Task: estimate the rev-vdW-DF2 result for Sn$_4$Cd$_4$Te$_3$Se$_5$ (Cmm2).
Answer: energy of formation -0.33 eV per atom

Task: estimate the mBEEF result for TiNi$_4$Pt$_5$ (P4/mmm) (remark: doubtful).
Answer: net moment 0.53 μB per atom

Q: What does BEEF-vdW give for CsRbH$_2$Cl$_4$ (I422) (at a pressure of 1.5 GPa)?
A: The hole mass (harmonic mean over directions) is 1.465 m_e.

Task: estimate the DFT (r2SCAN) result for γ-TaNO ((100) in-plane biaxial strain of +1.6%, no out-of-plane cell relaxation).
Answer: calculated band gap 2.44 eV
Experimentally, unstrained TaNO (C2/m) has a band gap of 2.03 eV (powder, optical).

Task: estimate the DFT (LDA) result for Au$_2$Cu$_7$Sn$_3$ (P3m1) (with the lattice vectors of Ni$_2$Cu$_7$Sn$_3$).
Answer: density of states within about 0.4 eV of the Fermi level 0.201 states/eV per atom

Q: What does AM05 give for WPt$_2$Co (Cmcm) (at a pressure of 6 GPa)?
A: The net moment is 0.09 μB per atom.

Task: estimate the SCAN+rVV10 result for PdPt$_7$Sn (Imm2).
Answer: volume 15.1 Å³ per atom

Q: What does MGGAC give for SnTiBr$_6$ (Fm-3m)?
A: The hole mass (harmonic mean over directions) is 0.304 m_e and the median energy of the optical transitions is 3.062 eV.